At the HSEsol level, neutral Te_Mo (next to 5 S and 1 Te) in MoWS₃Te (space group Pm) (24-atom cell) shows a theoretical widest gap near the Fermi level of 0.399 eV and a theoretical gap between filled and empty levels of 0.327 eV. According to DD-r2SCANH, neutral Si_Zn (4-fold site) in Zn₃MgSi₂O₈ (space group Imm2) (28-atom cell) (remark: doubtful) has a theoretical widest gap near the Fermi level of 3.100 eV. At the HSE06 level, neutral V_Hf in HfMg₂O₄ (space group Fd-3m) (28-atom cell) shows a theoretical widest gap near the Fermi level of 5.062 eV and a theoretical gap between filled and empty levels of 5.062 eV. According to HISS, As_Te (site 3 of 3) in a sheet of Sb₄STe₅ (1 in 10) has a theoretical widest gap near the Fermi level of 0.617 eV and a theoretical gap between filled and empty levels of 0.000 eV. At the N12-SX level, I substituting for Br (next to 2 Lu) in a sheet of LuScS2Br2 (1 in 12) shows a theoretical widest gap near the Fermi level of 3.358 eV and a theoretical gap between filled and empty levels of 3.358 eV. At the vdW-DF2 level, Au_B (site 1 of 2) in BN (space group P-6m2) (12.5% Au) shows a theoretical widest gap near the Fermi level of 0.351 eV and a theoretical gap between filled and empty levels of 0.000 eV. When undoped BN (P-6m2) is measured, the optical gap is 6.04 eV (deep-UV cryogenic micro-photoluminescence of the exciton). At the HSE06 level, Se_Te in ZnCd₃S₃Te (space group R3m) (1 in 4) shows a theoretical widest gap near the Fermi level of 1.808 eV and a theoretical gap between filled and empty levels of 1.808 eV. According to PBE0, Sn6SiO8 (space group I-4m2) has a theoretical widest gap near the Fermi level of 2.872 eV and a theoretical gap between filled and empty levels of 2.872 eV. At the HSE06 level, In12Ga3Si2N13 (space group C2) (far pair) shows a theoretical widest gap near the Fermi level of 0.249 eV, a theoretical gap between filled and empty levels of 0.249 eV, a net spin moment of the cell of 2 μB and a largest spin moment on one atom of 0.176 μB. According to DSH, S substituting for O in delafossite CuGaO2 (space group R-3m) (12.5% S) has a theoretical widest gap near the Fermi level of 3.104 eV and a theoretical gap between filled and empty levels of 3.104 eV. Measurements on undoped CuGaO2 (R-3m) find a band gap of 2.55 eV (powder, optical absorption). At the sX-LDA level, NaLiS (space group P4/nmm) shows a theoretical widest gap near the Fermi level of 3.522 eV and a theoretical gap between filled and empty levels of 3.522 eV. At the PBEsol level, PbAg₂GeS₄ (space group Ama2) shows a theoretical widest gap near the Fermi level of 1.130 eV and a theoretical gap between filled and empty levels of 1.130 eV. In experiments on it, the band gap is 1.68 eV (orthorhombic). According to DD-RSH-CAM, Sr_Ca in WCaO₄ (space group I4₁/a) (12.5% Sr) has a theoretical widest gap near the Fermi level of 7.075 eV and a theoretical gap between filled and empty levels of 7.075 eV. At the HSE12 level, As_Se in a sheet of HgTeSe₂ (1 in 24) shows a theoretical widest gap near the Fermi level of 1.725 eV, a theoretical gap between filled and empty levels of 0.703 eV, a net spin moment of the cell of 1 μB and a largest spin moment on one atom of 0.148 μB. At the HSE06 level, AlGa₂AsSb₂ (space group Pm) shows a theoretical widest gap near the Fermi level of 0.706 eV and a theoretical gap between filled and empty levels of 0.706 eV. According to OFR2, PdMg₂O₄ (space group Cmmm) has a theoretical widest gap near the Fermi level of 1.809 eV and a theoretical gap between filled and empty levels of 1.809 eV.